- BiSb3SeTe5 (Pm): r2SCAN+D3(BJ) median photon energy of the optical transitions 1.937 eV, Sb₄SeTe₅–Bi₄SeTe₅ mixing energy (P2/m endmembers as reference) 3.240 meV per atom
- bismuth tellurochloride (P6₃mc), 2D sheet, 2-layer: LDA hole effective mass (harmonic mean over directions) 1.226 m₀
- Al₃NiTa₂ (P6₃/mmc), (10-10) slab, film thickness 13.2 Å: TASK work function 3.97 eV
- LaSrAsS (R3m), Sᵢ⁰ center, calculated in a cell of 28 atoms: HSE06 calculated largest gap near EF 1.417 eV, calculated gap between the highest occupied and lowest unoccupied levels 1.417 eV
- hexagonal lanthanum oxide (P-3m1): HSE06 lattice parameter along the a axis 3.919 Å, cell parameter along the c axis 6.139 Å; vs expt.: a = 3.937, c = 6.132 Å (P-3m1 lanthanum oxide, powder XRD)
- BaCs₂I₄ (C2/m), (001) slab, film thickness 9.3 Å: HSE12 IP 6.25 eV
- Fe₂RuZr₃ (P4/mmm), (101) slab, film thickness 9.0 Å: HSE06 calculated bandgap energy 0.00 eV
- RhMg₂ (Cmcm), (110) slab, film thickness 12.4 Å: LDA work function 3.84 eV
- MgYSn2 (I4/mmm), neutral Sn interstitial, 36-atom cell: r2SCAN displacement d_max of the most displaced host atom 1.376 Å
- TiNb12Al3 (Pmmm): optB88-vdW density of electronic states g(E) within roughly 0.4 eV on either side of the Fermi level 1.151 states/eV per atom
- Ga₂HgPo₄ (I-42m): r2SCAN lattice parameter along the a axis 6.180 Å, cell parameter along the c axis 12.92 Å
- Sr2Rh5Zn5 (Pmmm), neutral Rh vacancy (next to 3 Rh and 5 Zn), 24-atom cell: PBEsol density of electronic states g(E) within roughly 0.4 eV on either side of the Fermi level 0.584 states/eV per atom
- Cd₂AgCu₃Ge₂Se₄Te₄ (P1): PET-MAD-S 1.6+D3(BJ) (machine-learned potential) aggregate shear-wave velocity VS 1.773 km s⁻¹, Debye temperature ΘD from the average sound velocity 200.0 K
- ZnNaK₂F₆ (I4/m), Cd_Zn center, 1-in-4 replacement: optB86b-vdW density of electronic states g(E) within roughly 0.4 eV on either side of the Fermi level 0.600 states/eV per atom
- CuY₂Te (Cmcm), (010) slab, film thickness 11.2 Å: r2SCAN density of electronic states g(E) within roughly 0.2 eV on either side of the Fermi level 0.611 states/eV per atom
- Zn₇MgS₇Te (P1), V_S⁰ center (site 5 of 7), calculated in a cell of 32 atoms: HSE06 mean outward NN displacement Δr around the defect -0.012 Å, displacement d_max of the most displaced host atom 0.632 Å
- Ti₃Hf₃C₂N₄ (P3m1), Nb_Hf center (site 2 of 3), 1-in-12 replacement: r2SCAN lattice parameter along the a axis 3.132 Å, cell parameter along the c axis 15.27 Å, average distance from the dopant site to its 6 nearest neighbors 2.270 Å, ΔV_atom/V_atom -0.313 %
- K2BaTa3O9 (P-3m1): rVV10 density of electronic states g(E) within roughly 0.4 eV on either side of the Fermi level 0.148 states/eV per atom
- AlBiTe₃ (P2₁/m), (110) slab, film thickness 11.1 Å: HISS+SOC IP 5.85 eV
- PtCoIr₂Sr₄ (Pm): SevenNet-l3i5 (machine-learned potential) cell volume per atom 33.4 Å^3/atom
- TaVC₂ (P3), Mo_Ta center (site 3 of 3), 1-in-9 replacement: TM density of electronic states g(E) within roughly 0.4 eV on either side of the Fermi level 0.482 states/eV per atom
- Au₂Pd₆Zr (C2/m): PBEsol cell volume per atom 15.6 Å^3/atom
- YAu4Sn (P4/mmm), neutral Y vacancy, 24-atom cell, from the pure elements: r2SCAN E_form 3.82 eV
- LiH2N, Ni substituting for Li in a sheet, 12.5% Ni: HSE12s net μ_spin per cell 1 μB, maximum spin magnetic moment on a single atom 0.955 μB